Calculations on MnSeO4 [Pnma] with PBE+U yield a unit-cell parameter a of 9.381 Å, a unit cell dimension b of 7.138 Å and a c of 5.107 Å. Measurements on it find a = 9.219 Å (powder, X-ray and neutron diffraction, on the paper's own axes).

With DFT-r2SCAN, we obtain for PNbS4 [I-4] (under biaxial strain of +2% in the (001) plane, other dimensions fixed) (remark: without LO-TO splitting) a highest-frequency Γ mode without LO–TO splitting of 434 cm-1.

With GFN1-xTB (tight binding), we obtain for a free-standing 2D crystal of Mo3Nb2VS12 a theoretical energy gap of 0.00 eV.

Calculations on Rb (elemental rubidium) [Im-3m] (ε_[001] = +1%, uniaxial) with WC yield a DOS near EF (about ±0.2 eV) of 0.886 states/eV per atom and a mean carrier speed at the Fermi energy of 7.313 10⁵ m/s.